We ran PBEsol on TiSi2-type RuAl$_2$ and found that its B$_0$ is 180 GPa.
When trigonal ordered In$_{0.5}$Ga$_{0.125}$Sc$_{0.375}$N (P3m1) is calculated with revTPSS, the average volume per atom is 14.9 Å³/atom.
We ran PBEsol on monoclinic Ga$_4$HfO$_8$ (C2/m) (remark: doubtful) and found that its m$_h$* (harmonic average over directions) is 3.402 m_0.
We ran PBEsol on cubic Nb$_3$Ga (Pm-3n) (cell parameters taken from V$_3$Ga) and found that its density of states within about 0.2 eV of the Fermi energy is 0.987 states/eV per atom.
We ran r2SCAN on tetragonal Sc$_3$P$_2$ (P4/m) and found that its density of states within about 0.4 eV of the Fermi energy is 0.762 states/eV per atom.
When Mg3Zn5O8 (P3m1) (+3% uniaxial strain along [1-100], other dimensions held) is calculated with PBE, the m$_h$* (harmonic average over directions) is 0.845 m_0, the strain energy is 6.342 meV/atom and the uniaxial tensile stress (negative in compression) is 5.386 GPa.
We ran PBE on NbTi3O8 (P2/m) (+1% biaxial strain in the (010) plane) and found that its strain energy is 2.039 meV/atom and its average in-plane normal stress (+ tensile, − compressive) is 3.308 GPa.
We ran MACE-MPA-0 (machine-learned potential) on tetragonal Ga$_2$AlP$_2$As (I-4m2) (cell parameters taken from In$_2$AlP$_2$As) and found that its G$_H$ is 32.86 GPa, its Young's modulus E in the Hill approximation is 74.51 GPa, its C$_{11}$ is 84.60 GPa, its C$_{12}$ is -0.66 GPa, its C$_{13}$ is 17.68 GPa and its C$_{33}$ is 66.36 GPa.
We ran optB88-vdW on C40 TiSi2 (P6222) and found that its density of states within about 0.2 eV of the Fermi energy is 0.426 states/eV per atom.
When trigonal B$_3$NSb$_2$ (P3m1) is calculated with PBE, the average volume per atom is 14.6 Å³/atom.
We ran MACE-MPA-0 (machine-learned potential) on orthorhombic ZnTe$_2$O$_5$ (Pbcn) and found that its G$_H$ is 24.60 GPa, its Young's modulus E in the Hill approximation is 64.99 GPa, its Voigt-Reuss-Hill Poisson ratio ν$_{VRH}$ is 0.321, its longitudinal sound speed in the polycrystalline material is 4.148 km s⁻¹, its transverse sound velocity v$_t$ of the polycrystalline aggregate is 2.130 km s⁻¹ and its elastic Debye temperature θ$_D$ is 285.9 K.
We ran LAK on trigonal ordered Al$_{0.5}$In$_{0.5}$GaO$_3$ (P-3m1) and found that its m$_h$* (harmonic average over directions) is 2.071 m_0.
We ran r2SCAN on pyrite-type platinum dibismuthide (remark: doubtful: it includes the strain energy of another functional's geometry) and found that its E$_{form}$ is -0.27 eV/atom.
When hexagonal CuIn$_2$SnO$_6$ (P-6m2) (at 5 GPa) is calculated with LDA, the net spin moment is 0.10 μ_B/atom.
We ran PBE+D3(BJ) on tetragonal KLaSn$_2$O$_6$ (P4/mmm) and found that its electron effective mass m* is 0.23 m_0.
We ran PBE+D3(BJ) on Ga2TeSe (P-6m2) (-2% uniaxial strain along [1-100]) (remark: doubtful: the gap is so narrow that the bands may be inverted) and found that its m$_h$* (harmonic average over directions) is 0.107 m_0.
We ran PBE on CaSO4 (F-43m) (-1% uniaxial strain along [111]) and found that its average volume per atom is 25.8 Å³/atom. When unstrained CaSO4 (Cmcm) is measured, the volume is 12.73 Å³/atom (diffraction).
We ran SCAN on cubic gallium monoarsenide (F-43m) (cell parameters taken from GaP) and found that its electron effective mass m* is 0.30 m_0. When unstrained GaAs (zinc blende, F-43m) is measured, the electron mass is 0.067 m_e (literature value).
We ran r2SCAN on Ga3Ge (P63/mmc) and found that its density of states within about 0.2 eV of the Fermi energy is 0.436 states/eV per atom.
We ran PBEsol on La2TiFeO6 (R-3) (+2% biaxial strain in the (0001) plane) and found that its average volume per atom is 12.2 Å³/atom.
We ran PBE0 on GeC (P63/mmc) (at 2 GPa) and found that its calculated energy band gap is 1.35 eV.
When cubic ordered Ba$_{0.5}$Ca$_{0.5}$ (Pm-3m) is calculated with PBE, the calculated energy band gap is 0.00 eV.
We ran r2SCAN on hexagonal La$_7$Co$_3$ (P6$_3$mc) and found that its density of states within about 0.4 eV of the Fermi energy is 1.016 states/eV per atom.
When cubic Hg$_2$AuBi (F-43m) (at 6 GPa) is calculated with r2SCAN, the density of states within about 0.2 eV of the Fermi energy is 0.458 states/eV per atom and the average electron speed at the Fermi level is 8.641 10⁵ m/s.
We ran r2SCAN+rVV10 on a 2D sheet of zinc(II) iodide and found that its ionization energy is 6.35 eV.
We ran PBE on monoclinic ordered Sn$_{0.125}$Ge$_{0.125}$Si$_{0.75}$ (Cm) and found that its cell length a is 13.26 Å, its cell length b is 3.996 Å, its unit cell dimension c is 6.924 Å, its D$_{calc}$ is 3.308 g/cc, its mean nearest-neighbour distance is 2.404 Å and its conventional unit cell angle β is 99.99 deg.
We ran LDA on Ga3AlP3Sb (Pmm2) (remark: without LO-TO splitting) and found that its ω$_{max}$(Γ) is 420 cm⁻¹.
When Au3Cl2Br (Immm) is calculated with PBEsol, the density of states within about 0.2 eV of the Fermi energy is 0.351 states/eV per atom.
We ran LDA+U on orthorhombic Cd$_2$MnS$_3$ (Imm2) (+2.25% [010] uniaxial strain) and found that its largest atomic spin magnetic moment is 4.451 μ_B.
We ran r2SCAN on monoclinic ordered Cd$_{0.5}$Hg$_{0.5}$Te (Cm) (Cm configuration, 39% heteroatomic pairs) and found that its E$_{form}$ is -0.38 eV/atom.
We ran SCAN on TiHfNbN3 (P3m1) and found that its average volume per atom is 10.6 Å³/atom.
When hexagonal La$_2$ZrN$_2$S$_2$ (P-6m2) is calculated with rSCAN (remark: doubtful: it includes the strain energy of another functional's geometry), the E$_{form}$ is -1.66 eV/atom.